At the HSE06 level, Ta6GaSi (Pm-3) shows a theoretical energy band gap of 0.00 eV.
In experiments on Ga2ZnSe4 (I-42m), the band gap is 2.32 eV (defective stannite, single crystal, 298 K, optical absorption). At the HSE06 level, defect stannite Ga2ZnSe4 shows a theoretical energy band gap of 2.07 eV.
Experiment gives unstrained ZrGe (Pnma) a band gap of 0 eV (metallic, no gap). At the r2SCAN level, zirconium germanide (ZrGe) (Cmcm) (biaxial ε∥ = +3%, (001) plane) shows a theoretical energy band gap of 0.00 eV.
According to PBEsol, LaInGaAl2 intermetallic (Cmcm) has a theoretical energy band gap of 0.00 eV.